DFT results

CuNiIrS4 [Imma, orthorhombic], substitutional Co impurity at the Ni site, substituted fraction x = 1/4 by vdW-DF -> substitution energy -0.20 eV
Ir2Si [Pnma, orthorhombic], substitutional Ge impurity at the Si site, substituted fraction x = 1/8 by PBEsol -> substitution energy 1.22 eV
Ag2SnSiTe4 [Fmm2, orthorhombic], neutral Te-site vacancy (site 1 of 2), simulation box of 32 atoms by HSE06 -> calculated largest energy gap near the Fermi level 0.840 eV, calculated HOMO-LUMO energy gap ΔEHL 0.840 eV
HfRuNiZn [Pmmm, orthorhombic] by PET-OMat-S (machine-learned potential) -> bulk modulus B0 168 GPa
Ni2PbPtO6 [R3, rhombohedral], neutral Li interstitial, simulation box of 40 atoms by PBEsol -> maximum host-atom displacement 0.440 angstrom
rocksalt lead(II) selenide, substitutional Mg impurity at the Pb site, substituted fraction x = 1/16 by optB88-vdW -> calculated largest energy gap near the Fermi level 0.386 eV, calculated HOMO-LUMO energy gap ΔEHL 0.386 eV [measured: undoped PbSe (NaCl type, Fm-3m): band gap 0.26 eV (at L)]
Ag7Cu2 [P-1, triclinic] by r2SCAN -> calculated band gap Eg 0.00 eV
(11-20) MgLaNi2Ga2 surface [P-3m1, trigonal], t_film = 4.2 Å by HSE06 -> calculated band gap Eg 0.00 eV
CuAgHgSiSe2Te2 [Aem2, orthorhombic] by r2SCAN+D3(BJ) (remark: doubtful: it includes the strain energy of another functional's geometry) -> E_form -0.21 eV/atom
Hf3Zr3NbN8 [R-3m, rhombohedral], neutral interstitial Hf, 30-atom cell, chemical potentials of the pure elements by PBEsol -> formation energy -3.52 eV
(001) Sc2TiO5 surface [Cmcm, orthorhombic], t_film = 10.0 Å by PBEsol -> E_vac − E_VBM 7.40 eV
(010) InGaNAs surface [Cm, monoclinic], t_film = 3.7 Å by PBEsol -> E_vac − E_VBM 5.27 eV
Rh3NiAl4 [P4/mmm, tetragonal], neutral Al antisite on the Ni site, 32-atom cell, chemical potentials of the pure elements by PET-OMat-S (machine-learned potential) -> formation energy 1.70 eV
Pt5NiGe4 [Amm2, orthorhombic] by HSE06 -> density of states within about 0.2 eV of the Fermi energy 0.317 states/eV per atom
magnesium boron nitride [P4/mmm, tetragonal] by PBEsol -> cell volume per atom 10.6 Å³ per atom [measured: Mg3BN3 (P63/mmc): volume 12.46 Å³/atom (diffraction)]
Mo2S2SeTe [P-6m2], Br substituting for Se, 1 in 6 by r2SCAN+D3(BJ) (remark: doubtful) -> substitution energy 1.19 eV
BiSb7 [R3m, rhombohedral] by PET-OMAD-S (machine-learned potential) -> polycrystalline shear wave velocity 1.847 km/s, Debye temperature from elastic constants 195.5 K
WMoSTe3 [P21/m], sheet, 2 layers by HSEsol -> E_vac − E_VBM 4.73 eV
Ir2Pd2Co3NiSi4 [Fmm2, orthorhombic] by PBEsol+SOC -> calculated band gap Eg 0.00 eV
(10-11) Sr4S3 surface [R-3m, rhombohedral], t_film = 7.3 Å by r2SCAN+SOC (remark: doubtful) -> density of states within about 0.2 eV of the Fermi energy 0.468 states/eV per atom
Ru2Co3, (100) film, about 11 Å thick ({211} on the underlying cubic axes), with Fe for the outermost Ru by r2SCAN -> net magnetization 1.66 μB/atom
MgCd3Ge2 [Pn-3m] by r2SCAN -> density of states within about 0.4 eV of the Fermi energy 0.165 states/eV per atom, mixing energy relative to Mg2Ge and Cd2Ge in the Fm-3m structure -2.885 meV/atom
La2Ir2ZnPd [C2/m, monoclinic] by PBEsol+DMFT -> highest long-lived on-site d-electron moment in the paramagnetic (PM) phase 0.003 μ_B, instantaneous d-shell moment (maximum over sites) 0.742 μ_B, quasiparticle mass enhancement factor m*/mb 1.003
kutnahorite (CaMnC2O6), substitutional Bi impurity at the Ca site, substituted fraction x = 1/4 by PBEsol -> substitution energy 7.01 eV